DFT results

With r2SCAN+U, we obtain for CoMnTeO6 (P-421m) an average volume per atom of 10.5 A^3/atom. Calculations on NbFeAs (P-62m) with DFT-PBE yield an average volume per atom of 14.3 A^3/atom. Calculations on Ba₂Lu₂S₅ (Cmcm) with r2SCAN+rVV10 yield an average volume per atom of 26.3 A^3/atom. Calculations on LuBiF6 (Pmc21) with DFT-r2SCAN yield an average volume per atom of 12.8 A^3/atom. As measured, SrNiO2 (Cmcm) has a volume of 14.34 Å³/atom (diffraction). Calculations on SrNiO₂ (Cmcm) with DFT-r2SCAN yield an average volume per atom of 13.8 A^3/atom. Calculations on CsBaPtAu (F-43m) with DFT-r2SCAN yield an average volume per atom of 31.6 A^3/atom. With DFT-r2SCAN, we obtain for NiMn2(BO3)2 (P21212) an average volume per atom of 9.8 A^3/atom. When MnF3 (C2/c) is measured, the volume is 12.55 Å³/atom (diffraction). Calculations on MnF₃ (Fmmm) with r2SCAN+U yield an average volume per atom of 15.2 A^3/atom.